Calculated properties

Ag2MgSnO4 (C2/c, no. 15); HSE; calculated direct gap Eg^dir 2.20 eV
MgZn4O5 (P2_1, no. 4); HSE; calculated direct gap Eg^dir 3.09 eV [lab value: Zn0.8Mg0.2O (alloy, Fm-3m): smallest direct gap = 4.73 eV (film, abstract says band gap)]
SrCa2ONF (Pnma, no. 62); HSE; calculated direct gap Eg^dir 1.81 eV; calculated SOC-corrected band gap 1.80 eV; energy relative to competing phases 83 meV atom⁻¹
Sr2TiGeO6 (Fm-3m, no. 225); HSE; calculated direct gap Eg^dir 4.40 eV